formula, symmetry, system, lab value, method, result
WMnSr2O6, "C2/c, No. 15", -, "WMnSr2O6 (P21/c): ordered moment 4.54 μB (for Mn, 2.4 K, neutron powder diffraction)", DFT (r2SCAN), largest local moment 4.11 Bohr magnetons; magnetic polarization J 0.00 T; energy of the lowest non-ferromagnetic order relative to the ferromagnetic state -18.1 meV per magnetic atom
Na5ScO2F4, P-3m1, compare: mixture, -, RPBE against the same mixture, RPBE energy relative to the mixture of competing phases 11 meV/atom